Simulation summary

| Crystal | Space group | Case | measured | Functional | Calculated E_gap [eV] |
|---|---|---|---|---|---|
| Al₁₂Ti(0 0 1) surface | Im3̄, #204 | 3.8 Å thick film | - | PBEsol+DMFT | 0.00 |
| NiV | - | thin (110)-oriented layer, approx. thickness: 9 Å, orientation: {100} (parent cubic basis) | - | hybrid DFT (HSE06) | 0.00 |
| SiV₇(1 0 0) surface | I4/mmm, #139 | 10.5 Å thick film | - | hybrid DFT (HSE06) | 0.00 |
| CdHg₃Te₅Zn(112̄0) surface | R3m, #160 | 4.5 Å thick film | - | hybrid DFT (HSE06) | 2.26 |
| VIr3 | Pm-3m | (311) surface, 4.6 Å film | - | DFT (r2SCAN) | 0.00 |
| Sr2CuO2ClBr | I4mm | (100) surface, 3.9 Å film | - | DFT (r2SCAN) | 0.00 |
| europium(II) hydride(0 1 0) surface | Pnma, #62 | 7.3 Å thick film | bulk EuH2 (Pnma): band gap = 1.85 eV (optical absorption) | hybrid DFT (HSE06) | 1.44 |
| AlIr₈(0 0 1) surface | I4/mmm, #139 | 7.7 Å thick film | - | DFT (r2SCAN) | 0.00 |
| Be₂P₂Ra(1 0 0) surface | I4/mmm, #139 | 5.6 Å thick film | - | hybrid DFT (HSE06) | 0.52 |
| IrMo(1 0 1) surface | P4/mmm, #123 | 8.9 Å thick film | bulk IrMo (Pmma): band gap = 0 eV (a metal, no gap) | hybrid DFT (HSE06) | 0.00 |
| Fe₅GeNi₆ | - | thin (001)-oriented layer, ~10 Å thick, indexed on the ordered crystal's axes, outermost Fe replaced by Cr | - | DFT (PBEsol) | 0.00 |
| Ag8In | I4/mmm | (100) surface, 8.7 Å film | - | HSEsol | 0.00 |
| KNaPdS2 | Cmc21 | (010) surface, 16.5 Å film | - | DFT (r2SCAN) | 0.35 |
| Nb₇Ti(1 0 0) surface | I4/mmm, #139 | 4.6 Å thick film | bulk Nb0.875Ti0.125 (alloy, Im-3m): band gap = 0 eV (a metal, no gap) | DFT (PBEsol) | 0.00 |
| LaSc2Al2 | P4/mbm | - | - | DFT (r2SCAN) | 0.00 |
| GaNi₂Y₂(0 1 0) surface | Immm, #71 | 10.6 Å thick film | - | hybrid DFT (HSE06) | 0.00 |
| AgMoPt₂(1 1 0) surface | P4/mmm, #123 | 7.9 Å thick film | - | WC | 0.00 |
| AsHf₂NiP(101̄0) surface | P6₃/mmc, #194 | 9.8 Å thick film | - | HISS | 0.00 |
| LaNb₂O₆(1 1 0) surface | C2/m, #12 | 7.3 Å thick film | - | hybrid DFT (HSE06) | 1.54 |
| Cu₂Ni₃Sn₂(0 1 0) surface | Cm, #8 | 9.7 Å thick film | - | HISS | 0.00 |
| ordered CdSe₀.₅S₀.₅ | Pmc2₁, #26 | - | - | hybrid DFT (HSE06) | 1.82 |
| Ca₄IrZn(0 0 1) surface | C2/c, #15 | 8.2 Å thick film | - | GAM | 0.00 |
| FeGeNb(1 0 0) surface | Pnma, #62 | 12.5 Å thick film | - | TM | 0.00 |
| CoNi₂Pt | P4mm, #99 | - | - | HSEsol | 0.00 |
| Ti3Ir2Zn3 | P-62m | (10-10) surface, 12.0 Å film | - | hybrid DFT (HSE06) | 0.00 |
| IrSn | Cmcm, #63 | - | - | DFT (PBEsol) | 0.00 |
| CoO₄V(0 0 1) surface | C2/m, #12 | 17.8 Å thick film | - | PBEsol+U | 1.06 |
| Lu₂MgO₆Ti(112̄0) surface | R3̄, #148 | 10.9 Å thick film | - | hybrid DFT (HSE06) | 5.00 |
| AlLaMgY(1 1 0) surface | F4̄3m, #216 | 10.6 Å thick film | - | hybrid DFT (HSE06) | 0.00 |
| BiO₈SbY₂ | Cmmm, #65 | - | - | DFT (PBEsol) | 0.39 |
| Cl₆CsSnY(112̄0) surface | P312, #149 | 10.8 Å thick film | - | hybrid DFT (HSE06) | 4.70 |
| AsNiPZr₂ | P6₃/mmc, #194 | - | - | DFT (PBEsol) | 0.00 |